Computed values

Formula & Space group & System & Method & Computed band gap [eV] & measured \\
\hline
Rb2SrZn2Se3S & Cm & - & GW (G0W0@HSE06) & 3.36 & - \\
calcium tin telluride Ca2SnTe3 & P-3m1 & (10-10)-oriented surface, film thickness 11.6 Å & optB86b-vdW & 0.73 & - \\
zirconium oxide Zr2O & P4_2/mnm & (001)-oriented surface, film thickness 4.9 Å & HSE06 & 0.00 & - \\
TiAl & I41/amd & (001) surface, 6.6 Å film & r2SCAN & 0.00 & bulk TiAl (phase not stated): band gap 0 eV (metallic, no gap) \\
BaSeS & Cmcm & sheet, 1 layer & HLE17 & 2.32 & - \\
Zn4SSe3 & P3m1 & (11-20) surface, 7.9 Å film & HISS & 3.72 & - \\
PbMn2Br6 & C2/m & sheet, 1 layer & LDA & 1.73 & - \\
YNbN2 & Pnma & (100) surface, 14.0 Å film & HSE06 & 0.00 & - \\
orthorhombic perovskite NaOsO3 & - & (100)-oriented surface, film thickness 8.0 Å & HSEsol+SOC & 0.00 & bulk NaOsO3 (Pnma): band gap 0.1 eV (extrapolated to 0 K, by optical conductivity) \\
BaPdNiGa & R3m & (11-20) surface, 8.6 Å film & MGGAC & 0.00 & - \\
Pt5Ni & - & (010) film, about 12 Å thick, with Ir for the outermost Pt & HSE06 & 0.00 & - \\
germanium ditelluride (GeTe2) & - & slab cut parallel to the (001) plane, ~12 Å thick, outermost Te replaced by S & HSE06 & 0.77 & - \\
intermetallic Co2Cu2Al & R-3m & - & HSEsol & 0.00 & - \\
9R-barium germanate & - & - & GW (G0W0@r²SCAN) & 4.11 & - \\
Sc3Ga & Pm-3m & - & WC & 0.00 & - \\
intermetallic NiCo3Ru & Cmcm & - & PBEsol+DMFT & 0.00 & - \\